DFT results

Crystal; Symmetry; Case; lab value; Theory; Remark; Result
LiAsSe2; C2/m; started as P-1; -; PBEsol; -; "calculated density 4.847 g/cc; ⟨d_NN⟩ 2.493 Å; length of lattice vector a 7.697 Å; cell parameter along the b axis 7.680 Å; unit cell dimension c 5.568 Å; β (conventional cell) 93.24 deg"
Bi3SbTe6; -; sheet, +2% uniaxial strain along a shortest lattice vector, other dimensions held; -; PET-MAD-S 1.6+D3(BJ) (machine-learned potential); -; "strain energy 1.899 meV per atom; 2D uniaxial stress σ (positive in tension) 0.915 N/m"
sphalerite ZnTe; -; -; band gap 2.25 eV (sphalerite, at Γ); GW (G₀W₀@PBE); -; theoretical electronic band gap 1.9 eV
In2AlGaAsSb3; Amm2; +5.4% shear strain between [001] and [010]; -; HSEsol; doubtful: the k-mesh, or the interpolation on it, may be too coarse; theoretical smallest valence-to-conduction band gap at the same k-point 0.160 eV
CaPbZrTiO₆; Pm; -; -; PBEsol; -; volume 13 A^3/atom
zinc-blende ZnO; -; -; ZnO (P63mc): electron mass 0.24 mₑ; LDA; -; effective mass of electrons 0.12 mₑ
SnGe3Se4; Cmmm; -; -; SevenNet-0 (machine-learned potential); -; volume 24 A^3/atom
lutetium aluminum oxide (LuAl₃O₆); R3; +0.8% uniaxial strain along [1-100]; -; PBE; -; "length of lattice vector a 5.066 Å; unit cell dimension c 13.37 Å; calculated density 5.931 g/cc; ⟨d_NN⟩ 1.915 Å; shortest Al–X distance (X in the first shell) 1.865 Å; largest Al–ligand distance in the first coordination shell 2.028 Å"
Co-Pd-Ni compound CoPd₃Ni₂; Amm2; +3% biaxial strain in the (001) plane; -; TPSS; -; "N(E) within ~0.2 eV of E_F 1.350 states/eV per atom; spin polarisation near the Fermi level -77.19 %; maximum spin magnetic moment on a single atom 2.048 μ_B"
YLuAl2O6; P-3m1; -; -; MACE-MPA-0 (machine-learned potential); without LO-TO splitting; ω_max(Γ) 824 cm^-1
Li2PdH4; I4/mmm; +3% biaxial strain in the (001) plane; -; r2SCAN; -; "strain energy 3.637 meV per atom; mean in-plane normal stress in the tension-positive convention 2.544 GPa"
magnesium zinc oxide (Mg₅ZnO₆); Cmmm; -; -; PBEsol; -; "length of lattice vector a 4.222 Å; cell parameter along the b axis 12.67 Å; unit cell dimension c 4.221 Å; calculated density 4.163 g/cc; ⟨d_NN⟩ 2.102 Å"
Sn₂GeSi₃P₈; Pm; -; -; SevenNet-l3i5 (machine-learned potential); -; lowest Γ-point phonon frequency excluding acoustic modes (imaginary reported as negative) -92.29 cm^-1
GeSi₃O₈; C2/m; +1% biaxial strain in the (001) plane; -; PBEsol; -; "directionally averaged hole effective mass (harmonic mean) 1.261 mₑ; strain energy 2.634 meV per atom; mean in-plane normal stress in the tension-positive convention 5.220 GPa"
Al-Ru compound Al₂Ru; Fm3̄m; on the lattice of Al2Cu; -; BLYP; without LO-TO splitting; ω_max(Γ) 313 cm^-1
NiZnSn8; C222; -; -; PBEsol; doubtful: it includes the strain energy of another functional's geometry; E_form -0.1 eV per atom